Simulation summary

Crystal	Symmetry	Method	Remark	V/N [Å³/atom]	experimental value
PbSnSeTe	Pmm2	PET-OMAD-S (machine-learned potential)	-	30	-
orthorhombic CaO<sub>3</sub>Sn<sub>2</sub>	Pnma	LDA	-	17	-
rhombohedral Pb<sub>2</sub>STe	R3m	r2SCAN	-	32	-
BaCaMo2O8	I-4	PBEsol	-	15	-
tetragonal As<sub>4</sub>CdGeIn<sub>2</sub>	I-42m	r2SCAN	-	27	-
monoclinic Co<sub>3</sub>Ni<sub>2</sub>Ru<sub>2</sub>	Cm	r2SCAN	doubtful	12	-
orthorhombic Mg<sub>5</sub>STe<sub>4</sub>	Imm2	PET-MAD-S 1.6 (machine-learned potential)	-	31	-
monoclinic C<sub>5</sub>MoSi<sub>3</sub>W	Cm	PBEsol	-	11	-
monoclinic As<sub>5</sub>B<sub>4</sub>In<sub>2</sub>Sb	Cm	r2SCAN	-	20	-
monoclinic NbRh	P2/m	PET-OMAD-S (machine-learned potential)	-	15	NbRh (P4/mmm): volume 15.38 Å³/atom (diffraction)
MgPd5Ga2	Fmmm	SG4	-	15	-
Fe2PdPtTe8	C2/m	SevenNet-0 (machine-learned potential)	-	24	-
orthorhombic IrTi<sub>2</sub>Zr	Ama2	PET-OMat-S (machine-learned potential)	-	17	-
trigonal Ba<sub>3</sub>Co<sub>2</sub>CuLa<sub>6</sub>	P-31m	r2SCAN	-	38	-
rhombohedral Eu<sub>2</sub>IP	R-3m	SevenNet-l3i5 (machine-learned potential)	-	32	volume 32.98 Å³/atom (diffraction)
hexagonal Pb<sub>8</sub>Ru	P-62m	PBEsol	-	27	-
orthorhombic AsIn<sub>2</sub>Pd<sub>3</sub>	Cmc2<sub>1</sub>	PBEsol	-	18	-
Ba3SrIn4P4	I4mm	PBEsol	-	31	-
Y3RhNi	P21/m	r2SCAN	-	23	-
monoclinic MgO<sub>4</sub>Os	P2/c	r2SCAN	-	11	-
cubic Ag<sub>2</sub>InZr	Fm-3m	r²SCAN+SOC	-	19	-
monoclinic CdHfPt	P2<sub>1</sub>/m	r2SCAN	-	19	-
tetragonal ClI<sub>2</sub>Li<sub>2</sub>Tl	I-42m	LDA	-	28	-
rhombohedral AgPt<sub>2</sub>Sc<sub>4</sub>	R-3m	SevenNet-0 (machine-learned potential)	-	20	-
CoC4N2H4Cl2	Cmmm	r²SCAN+rVV10	-	11	volume 11.60 Å³/atom (180 K, diffraction)
tetragonal In<sub>2</sub>Nb<sub>3</sub>Zn	P4/mmm	r2SCAN	-	18	-
Hg2Mg3SSe4	Cm	MACE-MPA-0 (machine-learned potential)	-	28	-
hexagonal AgAl<sub>6</sub>Cu<sub>3</sub>Sc<sub>2</sub>	P-6m2	PET-OMAD-S (machine-learned potential)	-	16	-
alpha-magnesium sesquicarbide	-	r2SCAN	-	13	-
cubic Co<sub>16</sub>Hf<sub>3</sub>Ru<sub>4</sub>Zr	P-43m	PBEsol	-	12	-
orthorhombic BGaMn	Cmmm	MACE-MPA-0 (machine-learned potential)	-	11	-
orthorhombic GaInO<sub>4</sub>Pb	Imma	MACE-MPA-0+D3(BJ) (machine-learned potential)	-	14	-